DFT results

When rhombohedral Al2BaHfO6 in R32, no. 155 is calculated with PBE+U, the cell volume per atom is 11.1 Å³ per atom.

We ran DFT (PBEsol) on trigonal Ge2Si in P3m1, no. 156 (ε_biax = +3% in the (0001) plane) and found that its elastic strain energy is 21.02 meV atom⁻¹ and its mean in-plane stress (negative in compression) is 4.799 GPa.

We ran SCAN on orthorhombic CGe4Sn2Zr3 in Imm2, no. 44 and found that its calculated energy gap is 0.00 eV.

We ran HSE06@PBE on trigonal Ga4In4SSe7 in P3m1, no. 156 (ε_biax = +0.75% in the (0001) plane) and found that its calculated energy gap is 1.04 eV.

When monoclinic Nb2PdS3Se3 in Cm, no. 8 (uniaxial [010] strain of +1.6%, laterally clamped) is calculated with PBE+D3(BJ), the D(E) averaged from about 0.2 eV below to about 0.2 eV above E_F is 0.168 states/eV per atom, the elastic strain energy is 2.295 meV atom⁻¹ and the σ_uniaxial (tensile > 0) is 2.595 GPa.

When Ga4PAs3 in I-42m is calculated with mBJ, the calculated energy gap is 1.56 eV. Experiment gives Ga4PAs3 (alloy, F-43m) a band gap of 1.72 eV (film, photoluminescence).

We ran DFT (PBEsol) on tetragonal Hf3O8Zr in P-42m, no. 111 and found that its cell volume per atom is 11.0 Å³ per atom.

We ran PBE+D3(BJ) on VS2 in P-3m1 (on the lattice of HfS2) and found that its lowest zone-center optical phonon frequency (negative if imaginary) is -187.3 cm-1.

When rhombohedral FePd in R-3m, no. 166 is calculated with DFT (PBE), the net spin moment is 1.64 μB/atom. When FePd (alloy, Fm-3m) is measured, the saturation moment per atom is 1.685 μB (magnetic induction).

When TaW2Si6 in C2/m is calculated with r2SCAN meta-GGA, the D(E) averaged from about 0.2 eV below to about 0.2 eV above E_F is 0.227 states/eV per atom.

We ran rSCAN on tetragonal Al7BaGeSr in P4mm, no. 99 and found that its D(E) averaged from about 0.2 eV below to about 0.2 eV above E_F is 0.297 states/eV per atom.

We ran r2SCANh on rhombohedral Al4C3 in R-3m (+4.5% biaxial strain in the (11-20) plane) and found that its calculated energy gap is 1.83 eV. When unstrained Al4C3 (R-3m) is measured, the band gap is 3.0 eV (approximate value).

We ran r2SCAN meta-GGA on ThAu in Cmcm (-1.5% biaxial strain in the (001) plane) and found that its D(E) averaged from about 0.2 eV below to about 0.2 eV above E_F is 1.002 states/eV per atom, its average v_F is 3.379 10⁵ m/s, its elastic strain energy is 4.170 meV atom⁻¹ and its mean in-plane stress (negative in compression) is -1.757 GPa.

When tetragonal KLaO6Sn2 in P4/mmm, no. 123 (ε_biax = +1% in the (001) plane) is calculated with revTPSS, the calculated energy gap is 1.56 eV.

When hexagonal NPt3 in P6322, no. 182 is calculated with DFT (PBEsol), the lowest zone-center optical phonon frequency (negative if imaginary) is 52.07 cm-1.

When tetragonal BaTiO3 in P4mm is calculated with r2SCAN meta-GGA, the ρ is 5.981 g/cm³, the mean nearest-neighbour (NN) spacing is 2.095 Å and the unit cell dimension a is 3.981 Å. As measured, it has a density of 6.1 g/cm³ and a = 3.995, c = 4.034 Å (tetragonal, phase stable 278-393 K).

We ran r2SCAN meta-GGA on trigonal HgMgO3Zn in P3m1, no. 156 (remark: without LO-TO splitting) and found that its maximum zone-center phonon frequency (no LO-TO splitting) is 598 cm-1.

When a sheet of AsSeSn is calculated with r2SCAN+rVV10, the CBM depth below vacuum is 4.05 eV.

When cubic Au2TlY in Fm-3m, no. 225 is calculated with WC, the D(E) averaged from about 0.2 eV below to about 0.2 eV above E_F is 0.451 states/eV per atom and the average v_F is 8.456 10⁵ m/s.

When orthorhombic Ag3Ba2LaO7 in Pmmm, no. 47 (with the lattice vectors of Ba2LaCu3O7) is calculated with DFT (PBEsol) (remark: doubtful), the D(E) averaged from about 0.4 eV below to about 0.4 eV above E_F is 0.125 states/eV per atom.

When cubic In3La in Pm-3m, no. 221 is calculated with rSCAN (remark: doubtful), the average v_F is 6.160 10⁵ m/s.

We ran MACE-MPA-0+D3(BJ) (machine-learned potential) on tetragonal HfO6SnSr2 in I4/m, no. 87 and found that its cell volume per atom is 13.5 Å³ per atom.

When AlBP2 in R3m is calculated with HSE06@PBE, the calculated direct band gap is 2.292 eV.

We ran r2SCAN meta-GGA on orthorhombic HfMoO5 in Pmn21, no. 31 (ε_[010] = +2.4%, uniaxial) and found that its calculated direct band gap is 0.892 eV.

We ran DFT (PBEsol) on PbZrO3 in Amm2 (+0.5% biaxial strain in the (010) plane) and found that its cell volume per atom is 14.6 Å³ per atom. Experiment gives unstrained PbZrO3 (Amm2) a volume of 14.36 Å³/atom (diffraction).

We ran DFT (PBEsol) on CsCl-type LuMg and found that its cell volume per atom is 24.9 Å³ per atom. In experiments on LuMg (Pm-3m), the volume is 25.89 Å³/atom (diffraction).

When hexagonal AlO6ScY2 in P-6m2, no. 187 (ε_biax = -0.5% in the (0001) plane) is calculated with r2SCAN meta-GGA, the elastic strain energy is 0.534 meV atom⁻¹ and the mean in-plane stress (negative in compression) is -1.366 GPa.

We ran DFT (PBEsol) on monoclinic AlCu2InO4 in P2/m, no. 10 and found that its lowest zone-center optical phonon frequency (negative if imaginary) is 53.84 cm-1.

When trigonal Ba2KNb3O9 in P-3m1, no. 164 is calculated with DFT (PBEsol), the unit cell dimension a is 5.718 Å, the cell parameter along the c axis is 7.008 Å, the ρ is 6.163 g/cm³ and the mean nearest-neighbour (NN) spacing is 2.183 Å.

We ran DFT (PBEsol) on InAl2As2Sb in Imm2 (+1.6% uniaxial strain along [010]) and found that its longest As–neighbour distance in the first coordination sphere is 2.653 Å and its ⟨ε_⊥⟩ is -0.446 %.

When HfZrN2F2 in P-4m2 (+3% uniaxial strain along [110], other dimensions held) is calculated with DFT (PBEsol) (remark: without LO-TO splitting), the maximum zone-center phonon frequency (no LO-TO splitting) is 638 cm-1.

When monoclinic LuO7ScSi2 in C2, no. 5 is calculated with DFT (PBE), the calculated direct band gap is 4.740 eV.